{"compound": "Sr3Ga(BO3)3", "space_group": "R-3", "method": "r2SCAN", "E_f [eV per atom]": -2.89}
{"compound": "trigonal strontium magnesium tantalate", "space_group": "P-3m1, trigonal", "system": "(01-11) surface plane", "method": "r2SCAN", "surface energy per unit area [J m⁻²]": 1.32}
{"compound": "wurtzite GaAs", "space_group": "P63mc", "method": "HSE06", "calculated smallest direct gap [eV]": 1.35, "calculated band gap with SOC [eV]": 1.23, "experiment": "GaAs (F-43m): band gap = 1.42 eV (296 K, photoluminescence peak); GaAs (phase not stated): band gap = 1.42 eV (approximate, undoped)"}
{"compound": "rhombohedral Li8TiO6", "space_group": "R-3, rhombohedral", "method": "r2SCAN", "net magnetization [Bohr magnetons per atom]": 0.00}